DFT results

DFT-PBEsol predicts that ordered Cd₀.₇₅Hg₀.₂₅S₀.₅Se₀.₅ (space group #8) (remark: doubtful: it includes the strain energy of another functional's geometry) has an E_f of -0.48 eV per atom.
Experiment gives unstrained CsSnCl2Br (alloy, Pm-3m) a band gap of 2.42 eV (diffuse reflectance). SCAN gives CsSnCl2Br (space group P4/mmm) (+1% biaxial strain in the (001) plane) a calculated band gap Eg of 0.85 eV.